DFT results

CsRbSnCl6 in F-43m by optB88-vdW -> energy of formation -1.9 eV/atom
W2B in I4/mcm, -3% biaxial strain in the (001) plane, other dimensions held by DFT-PBE -> density of states within about 0.2 eV of the Fermi level 0.530 states/eV per atom, energy relative to the unstrained cell 56.52 meV/atom, mean in-plane stress, positive in tension -26.16 GPa
Zn4SnSiO8 in F-43m by DFT-PBE -> bulk modulus 157 GPa
In4GaP3As2 in R3m, -1.2% biaxial strain in the (0001) plane by PBE+D3 -> energy relative to the unstrained cell 2.965 meV/atom, mean in-plane stress, positive in tension -1.526 GPa
NbCrN2 in P4/mmm by DFT (LDA) -> density of states within about 0.2 eV of the Fermi level 0.459 states/eV per atom, mean Fermi velocity 5.861 10⁵ m/s, spin polarisation near the Fermi level 0.51 %, largest spin moment on one atom 1.997 μB
Ta6C5 in C2/m by PET-OMat-S (machine-learned potential) -> bulk modulus 263 GPa
InN by PBEsol0 -> theoretical band gap 1.1 eV; vs experimental value: band gap = 0.7 eV (photoluminescence)
BiSb in R3m, +4.5% uniaxial strain along [0001] by MACE-MPA-0 (machine-learned potential) (remark: doubtful: it relaxed to a cell whose proportions differ from the given one's by over 8%) -> lowest optical phonon at the zone centre (negative if imaginary) 110.1 cm⁻¹
Lu2ScAlO6 in P-6m2 by DFT-PBE -> theoretical band gap 2.8 eV
Al2TeSe in R3m by r2SCAN+rVV10 -> volume 28 Å³/atom
Fe2Co3Pt3 in P-4m2, -1.2% uniaxial strain along [001] by DFT-PBE -> lattice constant a 3.760 Å, lattice constant c 7.397 Å, density 13.88 g/cm³, mean distance to the nearest neighbour 2.601 Å, shortest distance from Co to its first shell of neighbours 2.580 Å, longest distance from Co to its first shell of neighbours 2.691 Å
In2GaAs3 in P3m1, on the lattice of In2GaP3 by DFT (LDA) -> mean distance to the nearest neighbour 2.434 Å, mean distance from the As site to its 4 nearest neighbours 2.467 Å
GaAl2As3 in P3m1 by PBE0@PBE -> theoretical band gap 2.3 eV
AgIn in P4/mmm, +0.5% biaxial strain in the (100) plane by DFT-PBE -> volume 21 Å³/atom
Hf2MoTi2N5 in Imm2 by MACE-MPA-0 (machine-learned potential) -> lowest optical phonon at the zone centre (negative if imaginary) -83.94 cm⁻¹
HfZr3C2N2 in Pmm2 by DFT-PBEsol -> density of states within about 0.2 eV of the Fermi level 0.197 states/eV per atom
cubic perovskite PbZrO3, at 4 GPa by DFT-PBEsol (remark: without LO-TO splitting) -> top optical phonon 589 cm-1
Ir2Ni6TiSi3 in Pm by DFT-r2SCAN -> volume 12 Å³/atom
ScB5P6 in Amm2, on the lattice of AlB5P6 by PBE+D3(BJ) -> mean distance to the nearest neighbour 1.874 Å, mean distance from the Sc site to its 3 nearest neighbours 2.253 Å
BaPS3 in P2_1/c by DFT-PBEsol -> mean electron mass 1.24 m_e
Al5NP2As2 in R3m by MACE-MPA-0 (machine-learned potential) -> lowest optical phonon at the zone centre (negative if imaginary) 54.66 cm⁻¹
PbGa2O4 in Cc, +0.75% biaxial strain in the (001) plane by GLLB-SC -> theoretical smallest direct gap 5.749 eV
Hg2Mg3S4Se in R3m, -2% biaxial strain in the (0001) plane by PW91 -> mean electron mass 0.10 m_e
GaB5N3Sb3 in P3m1, at 4.5 GPa by rev-vdW-DF2 -> volume 12 Å³/atom
VMoSTe3 in P3m1, on the lattice of WMoSTe3 by rVV10 (remark: doubtful) -> density of states within about 0.2 eV of the Fermi level 0.207 states/eV per atom, spin polarisation near the Fermi level -26.25 %
cubic spinel CdIn2O4 by DFT-PBE -> density 6.638 g/cm³, mean distance to the nearest neighbour 2.219 Å, lattice constant a 9.332 Å, mean distance from the O site to its 4 nearest neighbours 2.221 Å; vs experimental value: density = 6.92 g/cm³ (spinel, powder), a = 9.115 Å (spinel)
ScGaAlN3 in P3m1 by PET-MAD-S 1.6 (machine-learned potential) -> shear modulus (Hill average) 148.3 GPa, Young's modulus (Hill average) 368.2 GPa, elastic constant C11 484.6 GPa, elastic constant C12 141.6 GPa, elastic constant C13 86.64 GPa, elastic constant C33 534.1 GPa
Ba2ZrSnO6 in P4/mmm by vdW-DF-C09 (remark: doubtful) -> hole mass (harmonic mean over directions) 1.157 m_e
Ga6P4SbAs in Cm by DFT-PBE -> mean electron mass 0.10 m_e
In4AsN3 in P-43m, +2.25% uniaxial strain along [111] by DFT-PBE -> volume 19 Å³/atom
Pb3TeO6 in Cmcm, on the lattice of Pb3SeO6 by PBE0@PBE -> theoretical band gap 2.2 eV
Fe2CoAl in P4/mmm, +4.5% shear strain between [110] and [001] by PW91 -> density of states within about 0.2 eV of the Fermi level 0.911 states/eV per atom, mean Fermi velocity 2.516 10⁵ m/s, spin polarisation near the Fermi level -58.93 %, largest spin moment on one atom 1.974 μB